Simulation summary

compound  symmetry  system  theory  remark  result  measured
Cs2LiGaCl6  R-3m  -  hybrid DFT (HSE06)  -  computed E_gap 4.61 eV  -
PbGe  P63mc  on the lattice of SnGe  DFT-PBEsol  -  mean distance to the closest neighbouring atom 2.644 Å; Pb-site bond length averaged over the 4 nearest neighbours 2.646 Å  -
ZrNbN2  P3m1  -  DFT-PBE  -  density of states within about 0.4 eV of the Fermi energy 0.395 states/eV per atom  -
Mn3NiF8  P2/m  -  PBE+U  -  maximum site-projected spin moment 4.660 μ_B  -
cubic Cs2AgBiF6  Fm-3m, #225  -  DFT-PBEsol  without LO-TO splitting  highest optical phonon frequency at Γ 446 1/cm  -
Sn3S4Se2  P3m1  -  DFT (LDA)  -  computed E_gap 0.70 eV  -
cubic Li2CuBi  Fm-3m, #225  -  DFT (LDA)  -  softest optical mode frequency at q = 0 (negative if unstable) 48.81 1/cm  -
CdMg3Sn2O8  Imm2  +0.75% shear strain between [010] and [100]  DFT-PBEsol  -  me* 0.26 m0  -
tetragonal Ti3Cu2Al2  I4mm, #107  -4.5% biaxial (001) strain at constant perpendicular cell length  DFT (r2SCAN)  -  density of states within about 0.2 eV of the Fermi energy 0.624 states/eV per atom; E(ε) − E(0) 58.73 meV per atom; average in-plane stress (tensile positive) -15.13 GPa  -
3C-SiC  F-43m  -  DFT-PBE  doubtful: it includes the strain energy of another functional's geometry  total-energy difference E − E_P3m1 0.21 meV per atom  -
MgZn4O5  Cm  -2% biaxial strain in the (100) plane  DFT-PBE  -  me* 0.19 m0  -
rutile TiO2  P42/mnm  -  DFT (LDA)  -  single-crystal elastic constant C44 123.9 GPa; ν (Hill average) 0.302  C44 = 124.43 GPa (rutile, single crystal, 298 K), Poisson's ratio = 0.278 (rutile, single crystal, 298 K, Hill average from single-crystal constants, ultrasonic pulse)
orthorhombic perovskite BaTiO3  -  -1.2% (001) biaxial strain  DFT-PBEsol  -  average volume per atom 12.6 Å³ per atom  unstrained BaTiO3 (Amm2): volume = 12.87 Å³/atom (diffraction)
tetragonal Pb2SnTiO6  P4mm, #99  at 3 gigapascals  LAK  -  average volume per atom 13.2 Å³ per atom  -
tetragonal PtCuAl4  P4/mmm, #123  at 6 gigapascals  DFT-PBE  -  density of states within about 0.2 eV of the Fermi energy 0.340 states/eV per atom  -
ZrSnSe3Te  -  atomically thin sheet, -1.5% equibiaxial in-plane strain  DFT-PBEsol  doubtful  work function φ 5.34 eV  -
rock-salt ZnO  Fm-3m, #225  under uniaxial strain of -1% in the [110] direction  GW (G₀W₀@PBE)  -  computed E_gap 2.28 eV  unstrained ZnO (phase not stated): band gap = 3.35 eV (bulk literature value)
HfTi2GeO8  Imm2  -  MACE-MPA-0+D3(BJ) (machine-learned potential)  -  average volume per atom 10.8 Å³ per atom  -
L12 TaRh3  -  -  PW91  -  density of states within about 0.2 eV of the Fermi energy 0.567 states/eV per atom; mean Fermi speed 5.077 10⁵ m/s  -
trigonal TaSi2C3  P3m1, #156  -  SCAN  -  density of states within about 0.2 eV of the Fermi energy 0.351 states/eV per atom  -
Zn3SSe2  I-4m2  -  PBE0  -  computed E_gap 3.41 eV  -
NiRhZnSi  F-43m  at 6 GPa  SCAN  -  total DOS at the Fermi energy 0.468 states/eV per atom; mean Fermi speed 6.949 10⁵ m/s  -
monoclinic CdMgV2O7  C2, #5  -  AM05  doubtful  directionally averaged hole effective mass (harmonic mean) 2.308 m0  -
cubic BaZrO3  Pm-3m  at 5 GPa  DFT-PBE  -  softest optical mode frequency at q = 0 (negative if unstable) 100.8 1/cm  -